DFT results

compound	space group	case	method	remark	result	expt.
orthorhombic Ti2ZrNbSi4	Pmmm	-	PBE	-	density of states N(E) averaged over approximately EF ± 0.2 eV 0.539 states/eV per atom	-
Ti4IrNi3	P4/mmm	-	PBEsol	-	mean atomic volume 13.5 Å³/atom	-
tetragonal Zr2NS	P4/mmm	-	PBE	-	mean atomic volume 15.0 Å³/atom	-
Ga2AlIn3Se6	-	2D sheet, biaxial in-plane strain ε = +4.8%	PET-OMat-S (machine-learned potential)	-	strain energy per atom 31.12 meV per atom; mean normal membrane stress (tension positive) 2.762 N/m	-
InI	Cmcm	at 3 GPa	r2SCAN	-	melting temperature 780.3 K	InI (Cmcm) at ambient pressure: melting point = 638 K
orthorhombic GaScB2N4	Amm2	-	AM05	-	calculated smallest valence-to-conduction band gap at the same k-point 1.970 eV	-
cubic ZnMgK2H6	Fm-3m	in the Rb2MgZnH6 lattice	PBEsol	-	mean nearest-neighbor separation 2.105 Å; ⟨dNN⟩ (K site, 12-fold coordination) 2.813 Å	-
zinc-blende aluminum phosphide	F-43m	[110]–[001] shear strain: +0.75%	PET-OMat-S (machine-learned potential)	-	strain energy per atom 0.269 meV per atom; stress in shear 0.503 GPa	-
tetragonal OsBaSrO4	I4mm	-	r2SCAN	-	density of states N(E) averaged over approximately EF ± 0.2 eV 0.424 states/eV per atom	-
griceite (lithium fluoride)	-	pressurized to 10 GPa	LDA	-	average electron effective mass 1.08 m_e	-
rhombohedral P5Cl2	R-3m	-	PBE+D3(BJ)	-	mean atomic volume 18.0 Å³/atom	-
rhombohedral BeCd4Mg2Se7	R3m	-	PET-MAD-S 1.6 (machine-learned potential)	without LO-TO splitting	ω_max(Γ) 534 cm⁻¹	-
CrCoCl6	-	2D sheet, +4% uniaxial strain along the shortest lattice vector, other dimensions fixed	PBEsol	-	maximum site-projected spin moment 2.641 Bohr magnetons; strain energy per atom 6.564 meV per atom; uniaxial stress as force per unit width (positive for tension) 1.542 N/m	-
trigonal In3Sc2YN6	P3m1	under biaxial strain of +1% in the (0001) plane	PET-MAD-S 1.6 (machine-learned potential)	-	mean atomic volume 12.6 Å³/atom	-
Pb4SSe3	Pmm2	-	rev-vdW-DF2	doubtful: the gap is so narrow that the bands may be inverted	hole effective mass (harmonic mean over directions) 0.118 m_e	-
tetragonal Re2AuNaO8	I-4	pressurized to 3 GPa	PBE	-	average electron effective mass 0.76 m_e	-